PET-MAD-S 1.6 (machine-learned potential) gives 3C-SiC in F-43m (P = 15 GPa) (remark: without LO-TO splitting) a highest optical phonon frequency at Γ of 819 cm⁻¹. In the lab, SiC (3C (zinc blende), F-43m) at ambient pressure shows a highest zone-centre phonon of 797.5 cm⁻¹ (292 K, FTIR reflectance).

DFT-PBEsol predicts that KCdBi in P4/nmm has a shear modulus (VRH average) of 10.73 GPa, a Young's modulus (Voigt–Reuss–Hill average) of 27.70 GPa, a single-crystal elastic constant C11 of 44.38 GPa, a single-crystal elastic constant C12 of 13.93 GPa, a single-crystal elastic constant C13 of 13.11 GPa and a single-crystal elastic constant C33 of 32.00 GPa.

DFT-PBEsol gives hcp Ag a (ρλ)_ab of 7.973 10⁻¹⁶ Ω m² and a ρλ figure of merit for c-axis transport of 8.749 10⁻¹⁶ Ω m².

AM05 gives 3R-CaGe2 in R-3m a N(E) within ~0.2 eV of EF of 0.181 states/eV per atom and an average band velocity magnitude at EF of 4.561 10⁵ m/s.

DFT-r2SCAN gives TiNbMoRu in F-43m a wavenumber of the lowest-lying optical phonon at the Brillouin zone centre (negative if imaginary) of 199.3 cm⁻¹, a λep of 0.531 and an electron mean free path λ (300 K) of 5.811 nm.

GW (G₀W₀@PBE) predicts that α-CsCl in Pm-3m (at 4.5 GPa) has a calculated lowest direct band-gap energy E_dir of 7.398 eV. As measured, CsCl (Pm-3m) at ambient pressure has a band gap of 8.2 eV.

DFT (LDA) gives K2Te in Fm-3m (under biaxial strain of +2% in the (001) plane, other dimensions fixed) a me* of 0.28 m_e.

DFT-PBEsol gives Ru3Mo in Pm-3m a λep of 0.748 and an electron mean free path λ (300 K) of 6.874 nm.